First-principles data

| compound | symmetry | system | theory | remark | result | expt. |
|---|---|---|---|---|---|---|
| HfPtSe$_{3}$Te | Pm | - | LDA | - | theoretical bandgap 0.0 eV | - |
| CoFe | Cmme | (110) surface, slab thickness = 9.1 Å | r2SCAN | - | mean density of states in a window of roughly ±0.2 eV centred on E$_{F}$ 0.724 states/eV per atom; near-E$_{F}$ spin polarization -68.87 %; largest on-site spin moment 2.982 μ_B | - |
| Mn2PAs | Pmc21 | (010) surface, 11.8 Å film | PBEsol | - | mean density of states in a window of roughly ±0.2 eV centred on E$_{F}$ 0.613 states/eV per atom; near-E$_{F}$ spin polarization -7.23 %; largest on-site spin moment 2.679 μ_B | - |
| InAlN2 | P3m1 | - | PBEsol | - | volume per atom 13 Å³/atom | - |
| AgInI4 | P2/m | - | r2SCAN | doubtful: it includes the strain energy of another functional's geometry | formation energy -0.7 eV/atom | - |
| In$_{2}$Ga$_{3}$As$_{3}$Sb$_{2}$ | Cm | neutral Sb on the In site (SbIn) (next to 1 As and 3 Sb), 30-atom simulation cell | PBEsol | - | average outward relaxation of the first-neighbor shell around the defect 0.094 angstrom; max. displacement of host atoms 0.288 angstrom | - |
| Re2SiGe | P21 | (100) surface, 14.5 Å film | PET-OMAD-S (machine-learned potential) | - | surface energy γ 2.1 J/m² | - |
| SnGeS$_{4}$ | I4$_{1}$/a | - | r2SCAN+D3(BJ) | - | effective mass of electrons 0.24 m_e | - |
| CoCu3 | R-3m | - | PBEsol | - | total magnetic moment per atom 0.4 Bohr magnetons per atom | - |
| InGaO$_{3}$ | R-3 | (0001) surface, slab thickness = 19.1 Å | PBE0@PBE | - | IP 7.8 eV | - |
| YNbO4 | P21 | (100) surface, 10.2 Å film | HSE03 | - | electron affinity (EA) 3.8 eV | - |
| AlGa$_{2}$B$_{3}$N$_{3}$P$_{3}$ | P31m | - | PBE | - | m$_{h}$* (harmonic average over directions) 0.416 m_e; G$_{Hill}$ 116.6 GPa; E$_{Hill}$ 280.7 GPa; ω$_{max}$(Γ) of the simulation cell 850.2 1/cm; excess enthalpy over a mechanical mixture of P3m1 AlBNP and P3m1 GaBNP -0.308 meV atom⁻¹ | - |
| FePd | R-3m | (11-20) surface, slab thickness = 8.2 Å | PBE | - | surface energy γ 1.7 J/m² | - |
| Ni3Ga2Sb2 | C2/m | (110) surface, 7.3 Å film | MACE-MPA-0 (machine-learned potential) | - | surface energy γ 0.9 J/m² | - |
| SiAs$_{2}$O$_{7}$ | P2$_{1}$/c | - | PBE | - | volume per atom 11 Å³/atom | - |
| TiZrCN | P4/mmm | Nb at the Ti position (NbTi), sublattice concentration 1/8 | r2SCAN | - | a-axis length 3.210 angstrom; cell parameter along the c axis 4.441 angstrom; average nearest-neighbor distance at the 6-coordinate dopant site 2.280 angstrom; relative change in volume per atom 0.428 % | - |
| hcp Hf | P63/mmc | (10-10) surface, 13.7 Å film | revPBE | - | mean density of states in a window of roughly ±0.2 eV centred on E$_{F}$ 1.163 states/eV per atom | - |
| beta-Si3N4 | P63/m | - | HSE06@PBE | - | theoretical E$_{g}$ (direct) 5.953 eV | Si3N4 (cubic spinel, Fd-3m): band gap = 4.8 eV (powder, soft X-ray absorption and emission spectroscopy) |
| BaCaTi$_{2}$O$_{6}$ | P4/mmm | - | r2SCANh | - | theoretical bandgap 3.0 eV | - |
| Sc$_{2}$TaNbO$_{8}$ | P1 | - | PBEsol | - | formation energy -3.2 eV/atom | - |
| TiNbGe$_{2}$Si$_{2}$ | C2 | (100) surface, slab thickness = 8.5 Å | PBEsol | - | mean density of states in a window of roughly ±0.2 eV centred on E$_{F}$ 0.597 states/eV per atom | - |
| LiTlGe | P6$_{3}$mc | (10-10) surface, slab thickness = 7.8 Å | PBEsol | - | surface energy γ 0.5 J/m² | - |
| WMoTe$_{4}$ | Pmma | atomically thin sheet, layer count 1 | vdW-DF | - | electron affinity (EA) 3.9 eV | - |
| TaHfCo$_{3}$Ga | P-6m2 | - | PBE | - | density ρ 12.17 g cm⁻³; average nearest-neighbor distance 2.533 angstrom; a-axis length 4.972 angstrom; cell parameter along the c axis 7.724 angstrom; mean interatomic distance between hafnium and its 16 nearest neighbouring atoms 2.898 angstrom | - |
| tetragonal BaO$_{2}$ | - | Lu at the Ba position (LuBa), sublattice concentration 1/8 | r2SCAN+D3(BJ) | - | total magnetization of the cell 1 μ_B; largest on-site spin moment 0.476 μ_B | - |
| Ni$_{2}$GeSi | P2$_{1}$/m | (010) surface, slab thickness = 3.4 Å | PBE | - | mean density of states in a window of roughly ±0.2 eV centred on E$_{F}$ 0.630 states/eV per atom | - |
| MgCdS$_{2}$ | P3m1 | As at the S position (AsS) (next to 3 Cd and 1 Mg), sublattice concentration 1/18 | LDA | - | total magnetization of the cell 1 μ_B; largest on-site spin moment 0.519 μ_B | - |
| GaAlPSb | P3m1 | Cd at the Al position (CdAl), with 11.1% cadmium | PBEsol | doubtful | total magnetization of the cell 0.141 μ_B; largest on-site spin moment 0.011 μ_B | - |
| In$_{8}$PN$_{3}$As$_{4}$ | R3m | - | PET-OMAD-S (machine-learned potential) | - | G$_{Hill}$ 24.41 GPa; E$_{Hill}$ 65.55 GPa; elastic constant C$_{11}$ 103.3 GPa; elastic constant C$_{12}$ 48.64 GPa; elastic constant C$_{13}$ 48.20 GPa; elastic constant C$_{33}$ 130.8 GPa | - |
| marcasite FeTe$_{2}$ | Pnnm | Bi at the Te position (BiTe), sublattice concentration 1/16 | SCAN | - | mean density of states in a window of roughly ±0.4 eV centred on E$_{F}$ 0.245 states/eV per atom | - |
| MoSeTe | P-6m2 | Sb at the Te position (SbTe), sublattice concentration 1/8 | r2SCAN+D3(BJ) | doubtful: the moment doesn't fit the electron count, so bands are partly filled on this k-mesh | total magnetization of the cell 0.750 μ_B; largest on-site spin moment 0.104 μ_B | - |
| Au$_{2}$Ni$_{3}$Sn$_{2}$ | C2/m | - | PBE | - | volume per atom 17 Å³/atom | - |